According to PBEsol, NiCrF$_{6}$ (R$\bar{3}$) has a lowest optical phonon at the zone centre (negative if imaginary) of 136.6 cm⁻¹.
At the PET-OMAD-S (machine-learned potential) level, cristobalite-type BPO4 (I-4) (at 12 GPa) shows a volume of 9.0 Å³ per atom. Measurements on BPO4 (I-4) at ambient pressure find a volume of 10.38 Å³/atom (diffraction).
At the r2SCAN level, SrNiPtZn$_{2}$ (Cmcm) shows a lowest optical phonon at the zone centre (negative if imaginary) of 49.37 cm⁻¹.
At the PET-OMat-S (machine-learned potential) level, Sn4Se3Te (R-3m) (+1.5% biaxial strain in the (0001) plane, other dimensions held) shows an energy relative to the unstrained cell of 3.857 meV/atom and a mean in-plane stress, positive in tension of 1.382 GPa.
At the SOGGA level, Mg3ZrAg4 (P4/mmm) shows an energy of formation of -0.15 eV per atom.
At the TASK level, KNbO$_{3}$ (R$\bar{3}$) shows a theoretical band gap of 4.84 eV.
According to r2SCAN, Li$_{2}$ZnCl$_{2}$Br$_{2}$ (Cmmm) has a mean electron mass of 0.55 electron masses.
At the PET-MAD-S 1.6 (machine-learned potential) level, CsAuF$_{6}$ (R$\bar{3}$m) (+1% equibiaxial strain in (0001)) shows an energy relative to the unstrained cell of 0.412 meV/atom and a mean in-plane stress, positive in tension of 0.345 GPa.
At the r2SCAN level, Al$_{2}$GaN$_{2}$As (P3m1) shows a lowest optical phonon at the zone centre (negative if imaginary) of 82.44 cm⁻¹.
According to SevenNet-l3i5 (machine-learned potential), NiAu$_{4}$Ag (P4/mmm) has a lowest optical phonon at the zone centre (negative if imaginary) of 35.10 cm⁻¹.
At the rev-vdW-DF2 level, TiIr$_{2}$Ga (Fm$\bar{3}$m) shows an energy of formation of -0.67 eV per atom.
According to r2SCAN, K$_{2}$ZrCl$_{2}$I$_{4}$ (C2/m) has a hole mass (harmonic mean over directions) of 1.021 m_e.
According to HSE06, Ba$_{3}$SrAg$_{4}$S$_{6}$ (Cm) (at the lattice parameters of Ba$_{3}$SrAg$_{4}$Se$_{6}$) has a lowest optical phonon at the zone centre (negative if imaginary) of 20.14 cm⁻¹.
At the optPBE-vdW level, Al$_{2}$Tl$_{2}$SSe$_{3}$ (P3m1) shows an energy of formation of -0.78 eV per atom.
At the AM05 level, magnesium lanthanum thallium nitride (MgLa2TlN) (P4/mmm, #123) (remark: without LO-TO splitting) shows a top optical phonon of 366 cm⁻¹.
According to r2SCAN, BaSrCa$_{2}$Ge$_{2}$ (Pmn2$_{1}$) (at the lattice parameters of BaSrCa$_{2}$Sn$_{2}$) (remark: without LO-TO splitting) has a top optical phonon of 164 cm⁻¹.
At the HSE06+D3(BJ) level, OsHBr6 (C2/m) (at 4 GPa) shows a largest spin moment on one atom of 1.905 μB.
At the r2SCAN level, Ti$_{2}$MoSi$_{6}$ (C222) (at the lattice parameters of W$_{2}$MoSi$_{6}$) shows a mean distance to the nearest neighbour of 2.547 Å and a mean distance from the Ti site to its 10 nearest neighbours of 2.618 Å.
According to r2SCAN, In2BP3 (I-4m2) (-1.5% biaxial strain in the (001) plane) has a strain normal to the (001) plane of 1.128 %.
At the PET-OMat-S+D3(BJ) (machine-learned potential) level, Al$_{2}$S$_{3}$ (I4$_{1}$md) shows an energy of formation of -1.11 eV per atom. Experimentally, Al2S3 (P61) has a formation enthalpy of -1.5 eV/atom (298 K, combustion microbomb calorimetry).
According to PET-MAD-S 1.6+D3(BJ) (machine-learned potential), In$_{3}$GaSb$_{4}$ (Amm2) has an elastic Debye temperature of 202.8 K.
According to PET-MAD-S 1.6 (machine-learned potential), Ga3AlSb2As2 (Pmm2) has a shear modulus (Hill average) of 34.38 GPa, a Young's modulus (Hill average) of 85.91 GPa, a Poisson's ratio (Hill average) of 0.249, a Vickers hardness (empirical estimate) of 5.191 GPa, a longitudinal speed of sound in a polycrystal of 4.514 km/s and a transverse speed of sound in a polycrystal of 2.608 km/s.
According to LDA, Mg$_{5}$S$_{3}$Se$_{2}$ (I$\bar{4}$m2) has a volume of 23.7 Å³ per atom.
According to PBEsol, Al$_{7}$NP$_{3}$As$_{3}$ (R3m) has an elastic constant C33 of 175.5 GPa, an elastic constant C44 of 34.24 GPa, a Poisson's ratio (Hill average) of 0.366, a Vickers hardness (empirical estimate) of 3.770 GPa, a longitudinal speed of sound in a polycrystal of 6.175 km/s and a transverse speed of sound in a polycrystal of 2.838 km/s.